First-principles data

crystal, space group, theory, bulk modulus [GPa], expt.
Fe₃In₃Si₂, P1̄, DFT (r2SCAN), 77, -
SrCa₂WN₄, Pbca, DFT (r2SCAN), 79, -
CuMgInTe₃, I4̄2d, r2SCAN+rVV10, 47, -
Ca₂TaMoO₆, P2₁/c, r2SCAN+U, 174, -
ZrAg₂₀Au₁₅, Pmm2, DFT (r2SCAN), 122, -
Gd₃Sb₅O₁₂, I4̄3m, DFT (r2SCAN), 68, -
BaCa7Hf12O32, Cm, DFT (r2SCAN), 121, -
Ba₅In₄Bi₅, P4nc, r2SCAN+rVV10, 34, -
Ba₂₄Zr₅WO₃₆, P3̄, DFT (r2SCAN), 84, -
calcium copper oxychloride, I4/mmm, DFT (r2SCAN), 57, -
SrHf4N6, C2/m, DFT (r2SCAN), 169, -
Y₂Zn₃, Immm, r2SCAN+rVV10, 72, -
TiNbAs, Pnma, DFT (r2SCAN), 167, -
Tm₇Ta₈MoC₁₆, P1̄, DFT (r2SCAN), 242, -
Ta₃MnPt₁₂, Im3̄m, DFT (r2SCAN), 265, -
Ni₆GaSi, P4/mmm, DFT (r2SCAN), 220, -
Ca4Al2Si2O11, C2, DFT (r2SCAN), 153, -
FeNiAs4, P21/c, DFT (r2SCAN), 121, -
Sc₂CS, R3̄m, DFT (r2SCAN), 132, -
NaErTi₂O₆, Pmn2₁, DFT (r2SCAN), 179, -
Sr₃LaMg₄, P4/mmm, DFT (r2SCAN), 23, -
alpha-molybdenum diboride, -, DFT (r2SCAN), 314, "bulk modulus 317 GPa (powder, synchrotron XRD in a diamond anvil cell to 32.1 GPa)"
Ti₃Mn₂Au, P4/mmm, DFT (r2SCAN), 87, -
BiCu2O4, I41/a, DFT (r2SCAN), 157, -